Computed values

crystal, space group, system, expt., method, volume per atom [Å^3/atom]
LaFe₂Ge₂, "I4/mmm, no. 139", -, -, PET-OMAD-S (machine-learned potential), 16.6
Sr₄MgZnAl₂In₄, "P1, no. 1", -, -, vdW-DF3-opt2, 27.4
BaPbO₃, "Imma, no. 74", -, volume = 15.44 Å³/atom (diffraction), r2SCAN, 15.8
Sr2PtSe, R-3m, -, -, PET-MAD-S 1.6+D3(BJ) (machine-learned potential), 29.2
YScO₂, "R3̄m, no. 166", at a pressure of 12 GPa, -, PBEsol, 15.0
Ti₄Ni₄In₂BiSb, "I4̄, no. 82", -, -, HISS, 17.0
AlB₃N₄, "P4̄3m, no. 215", -3% uniaxial deformation along [111], -, PBEsol, 6.8
Mg₄Cd₂TeSe₅, "P1, no. 1", +1% uniaxial deformation along [001], -, PBEsol, 27.9
SrCa3Pb6Ga2, R3m, -, -, PET-OMat-S (machine-learned potential), 30.7
Au₅Sn, "R32, no. 155", -0.75% uniaxial deformation along [0001], unstrained Au5Sn (R32): volume = 17.88 Å³/atom (diffraction), HISS, 18.3
TaGa2Al, I-4m2, -, -, HSE06, 15.6
fluorite-type SrCl₂, "Fm3̄m, no. 225", -, volume = 28.23 Å³/atom (diffraction), PET-OMAD-S+D3(BJ) (machine-learned potential), 26.5